Simulation summary

[PBEsol] Sn2Ge3C [P3m1, trigonal]: V/N = 22 Å³ per atom
[LAK] chalcopyrite AgGaSe2, at 3 GPa: V/N = 25 Å³ per atom [measured: AgGaSe2 (I-42d) at ambient pressure: volume = 24.42 Å³/atom (diffraction)]
[r2SCAN+D3(BJ)-ATM] Cu2PS4 [I-42m, tetragonal], -1.2% biaxial strain in the (001) plane: V/N = 19 Å³ per atom
[HSE06+D3(BJ)] HfPtSe3Te [P3m1, trigonal]: V/N = 23 Å³ per atom
[PET-OMat-S (machine-learned potential)] Ti5W [P4/mmm, tetragonal]: V/N = 17 Å³ per atom
[r2SCAN] CaFeOS [P2_1, monoclinic], -1.2% biaxial strain in the (100) plane: V/N = 17 Å³ per atom [measured: unstrained CaFeOS (P63mc): volume = 17.29 Å³/atom (293 K, diffraction)]
[r2SCAN] TiCo2Pt [Cmmm, orthorhombic] (remark: doubtful): V/N = 13 Å³ per atom
[SevenNet-l3i5 (machine-learned potential)] LuSc2S4 [C2/m]: V/N = 21 Å³ per atom
[PBEsol] MgHgZn3Se5 [R3m]: V/N = 24 Å³ per atom
[MACE-MPA-0 (machine-learned potential)] Mg2YAu2 [I4/mmm, tetragonal]: V/N = 22 Å³ per atom
[PBEsol] BaCaSi4 [P-3m1]: V/N = 22 Å³ per atom
[r2SCAN] MgZn5Se6 [P3m1, trigonal]: V/N = 23 Å³ per atom
[WC] Cs2SiF6 [Fm-3m, cubic]: V/N = 18 Å³ per atom [measured: volume = 19.52 Å³/atom (diffraction)]
[PET-MAD-S 1.6 (machine-learned potential)] Cs2KWF6 [Fm-3m, cubic]: V/N = 19 Å³ per atom
[PBEsol] wurtzite CdSe [P63mc], +1.6% biaxial strain in the (11-20) plane: V/N = 29 Å³ per atom [measured: unstrained CdSe (P63mc): volume = 28.05 Å³/atom (diffraction)]
[rMS-RPBEl] TiCrRu6 [P4/mmm, tetragonal]: V/N = 14 Å³ per atom